Simulation summary

| crystal | space group | system | method | remark | result | experiment |
|---|---|---|---|---|---|---|
| GaPb11Cs12Br24Cl12 | Cm | - | HSEsol | the magnetic order is undecided | magnetization M 0.02 μB per atom | - |
| (130)-oriented CuLaBaTe3 surface | Cmcm | - | r²SCAN | - | IP 4.28 eV | - |
| Ba2HoSbO6 | Fm-3m | (100) surface | band alignment in G0W0 (on r2SCAN's bands) | 4f levels left out | E_vac − E_VBM (G0W0, lowest-energy surface) 6.34 eV; G0W0 electron affinity of the most stable surface -0.04 eV | - |
| VPbKO4 | Pnma | - | r²SCAN | - | magnetization M 0.00 μB per atom | - |
| (100)-oriented NiNb4Si surface | P4/mcc | spin-unpolarized | r²SCAN | - | specific surface energy 2.74 J/m^2 | - |
| (111)-oriented Cu3AsTe4 surface | I-42m | - | r2SCAN+rVV10 | - | specific surface energy 0.47 J/m^2 | - |
| CrSeI | Pmmn | - | r2SCAN+rVV10 | - | K0 28 GPa | - |
| Pb15AgK8Cs8Cl48 | P1 | - | r2SCAN+rVV10 | - | ρ_calc 4.01 g/cc; formation energy ΔEcp relative to the most competing phases 38 meV atom⁻¹; cohesive energy Ec 3.34 eV/atom; electronic DOS g(EF) 0.15 per eV per atom | - |
| (01-12)-oriented Ti5In2N3 surface | R-3m | - | r²SCAN | - | specific surface energy 1.54 J/m^2 | - |
| TiPbTeO6 | P-31c | Vac_O[0] | r²SCAN | - | ΔM_tot per vacancy 0.00 Bohr magnetons | - |
| Hf2Ca3O7 | Ccce | - | r²SCAN | - | volume 13.5 Å³/atom | - |
| (103)-oriented Sn3AuRb surface | I4mm | - | r²SCAN | - | specific surface energy 0.41 J/m^2 | - |
| ScZrSe2 | R-3m | no spin | r²SCAN | - | volume 20.4 Å³/atom | - |
| (112)-oriented Sn3Cd3Sm2 surface | Pmmm | - | r2SCAN+rVV10 | - | electron work function 4.01 eV | - |
| ZrMoN2 | P63/mmc | (10-13) surface | r²SCAN | - | specific surface energy 1.27 J/m^2 | - |
| (0001)-oriented 2H-tin(IV) sulfide surface | P-3m1 | - | r2SCAN+rVV10 | - | electron affinity at the semilocal level 5.23 eV; IE (semilocal DFT) 6.82 eV | SnS2 (P-3m1): electron affinity 4.16 eV (single crystal, 300 K, slight surface contamination, possible band bending, XPS and IPES), ionisation energy 6.54 eV |
| Al3Sc2Gd3O12 garnet | - | - | r2SCAN (on a learned potential's structures, which DFT didn't relax again where its forces were small, with any size correction from that potential's own relaxations) | - | hydrogen interstitial migration energy along the most favorable pathway 0.577 eV | - |
| Al2CuLiO4 | I-4 | - | r²SCAN | - | depth of the hole polaron level 1.42 eV; self-trapped hole (STH) binding energy 0.66 eV | - |
| LaZnGa | P63/mmc | compare: structure | PBEsol against the same structure relaxed again | - | PBEsol total energy minus that of the lower structure in the attempt's report 24 meV atom⁻¹ | - |
| CuInSnS4 | P4122 | - | HSE06 | - | calculated minimum vertical gap between the valence and conduction bands 1.92 eV; bandgap calculated with spin–orbit coupling (SOC) 1.74 eV | CuInSnS4 (I-4): band gap 1.4 eV (nanostructure, UV-vis absorption); CuInSnS4 (alloy, Fd-3m): band gap 1.58 eV (80 K, photoluminescence) |
| Ba2SbH | R-3m | - | r2SCAN+rVV10 | - | K0 24 GPa | - |
| Sc8C3N | R-3m | - | r2SCAN+rVV10 | - | K0 96 GPa | - |
| CuK5As2 | P63/mmc | - | r2SCAN+rVV10 | - | volume 32.6 Å³/atom | volume 29.38 Å³/atom (diffraction) |
| chalcopyrite lithium indium ditelluride | - | - | HSE06 | - | calculated minimum vertical gap between the valence and conduction bands 2.32 eV | band gap 1.46 eV (chalcopyrite) |
| Ba8ZnSn7O16 | Cm | - | r2SCANh | - | formation enthalpy -2.18 eV/atom | - |
| (121)-oriented Cu2Y surface | Imma | - | r²SCAN | - | specific surface energy 1.23 J/m^2 | - |
| La3Cu4Si4 | Immm | (015) surface | r²SCAN | - | specific surface energy 1.29 J/m^2 | - |
| AlSiCN | P3m1 | F_i | the study of a defect (r2SCAN, against HSE06's band edges) | - | E_f(defect) at EF = (EV + EC)/2 for the most favorable chemical potentials 3.52 eV; interstitial E_f at EF = Eg/2 (elemental chemical potential) -1.15 eV | - |
| silver(I) sulfide (Ag2S) | Cmcm | - | r²SCAN | - | formation enthalpy -0.13 eV/atom | Ag2S (α orthorhombic, P21/c): formation enthalpy -32.59 kJ/mol (298.15 K) |
| SnBaS3 | Pnma | - | r2SCAN+rVV10 | - | depth of the hole polaron level 0.37 eV; self-trapped hole (STH) binding energy 0.09 eV | - |
| C3S (Ca3SiO5) | P63mc | (10-10) face | r²SCAN | - | specific surface energy 1.28 J/m^2 | - |
| Ga2Sc6O | P21/c | - | r²SCAN | the magnetic order is undecided | magnetization M 0.41 μB per atom | - |